First-principles data

[PET-OMAD-S (machine-learned potential)] In2PAs (R3m), (11-20) surface, 4.2 Å film: surface formation energy = 0.52 J/m^2
[PBE+D3(BJ)] monoclinic ZrS3 (No. 11): G_VRH = 25.85 GPa, modulus of elasticity (Hill average) = 64.68 GPa, Voigt-Reuss-Hill Poisson ratio ν_VRH = 0.251
[r2SCAN] trigonal In5AlN6 (No. 156), Si_N center (site 1 of 6), 1 in 18: substitution energy = 3.61 eV
[PBEsol] MoS2, Cl substituting for S in a sheet, 1 in 24 (remark: doubtful): vacuum work function = 4.24 eV
[r2SCAN] monoclinic ordered Ge0.5SiSn0.5C (No. 8), (010) surface, 5.2 Å film: vacuum work function = 5.10 eV
[PBE] orthorhombic Pt5NiGe3Si (No. 38), (010) surface, 5.2 Å film (remark: doubtful: it includes the strain energy of another functional's geometry): surface formation energy = 1.17 J/m^2
[PBEsol] tetragonal ordered Hf0.5Ti0.5O2 (No. 119), (100) surface, 3.9 Å film: calculated lowest direct band-gap energy E_dir = 3.990 eV
[PBEsol] MgZnO2 (R-3m), (11-20) surface, 7.5 Å film: conduction band minimum below the vacuum level = 3.77 eV
[PBE] ε-Ni3N, (11-20) surface, 6.9 Å film: vacuum work function = 4.57 eV
[PBE] Al2PAs (Cm), (010) surface, 4.0 Å film: IP = 5.82 eV
[PBEsol] monoclinic WCrSi4 (No. 12): density of states within about 0.4 eV of the Fermi energy = 0.178 states/eV per atom
[HSE06@PBE] rhombohedral WO2 (No. 160): calculated lowest direct band-gap energy E_dir = 2.241 eV
[PBE] GeSi3O8 (Cmmm), P substituting for O (site 1 of 3), 1 in 16: total magnetization of the cell = 1 μ_B, highest spin magnetic moment among all atomic sites = 0.915 μ_B
[HSE06@PBE] monoclinic WSeS (No. 12), freestanding sheet, 1 layer: calculated band gap = 2.29 eV [experimental value: WSeS (P3m1): optical gap 1.89 eV (film, 1 layer, 4 K, reflectance contrast and photoluminescence)]
[PBEsol] cubic Li2AgCd (No. 216): lowest zone-centre optic mode frequency (negative when imaginary) = 124.9 cm-1
[PW91] monoclinic NiCu4 (No. 12) (remark: doubtful: it includes the strain energy of another functional's geometry): formation energy per atom = 0.05 eV per atom
[PBE] Hf2ZrSe3Te3, sheet: vacuum work function = 4.88 eV
[PBE] tetragonal CaMnSi (No. 129), (100) surface, 5.9 Å film: average nearest-neighbor distance = 2.564 Å, slab thickness between the outermost nuclei = 4.508 Å, minimum distance between any two atoms = 2.323 Å
[r2SCAN] Li2PbGeS4 (I-42m), Sb substituting for Ge, 1 in 4: a-axis lattice constant = 6.564 Å, c lattice constant = 7.952 Å, mean dopant-site bond length (CN = 4) = 2.460 Å, relative change in mean atomic volume = 2.488 %
[PBEsol] W2Mo (P-3m1), neutral Mo vacancy, 27-atom cell: density of states within about 0.4 eV of the Fermi energy = 0.544 states/eV per atom
[PBE] tetragonal Ba2NbTiO6 (No. 123): density of states within about 0.4 eV of the Fermi energy = 0.202 states/eV per atom
[PBEsol] rhombohedral FeNiHf2O6 (No. 146): V/N = 11.2 A^3/atom
[PBE] TiSSe, As_S center in a sheet, 14.3% As (remark: doubtful: the average over energy may be far from the value at the Fermi level itself, and can even change the other way): density of states within about 0.4 eV of the Fermi energy = 0.243 states/eV per atom
[r2SCAN] NiAuSn8 (C222), (010) surface, 5.7 Å film (remark: doubtful: the k-mesh, or the interpolation on it, may be too coarse): density of states within about 0.2 eV of the Fermi energy = 0.167 states/eV per atom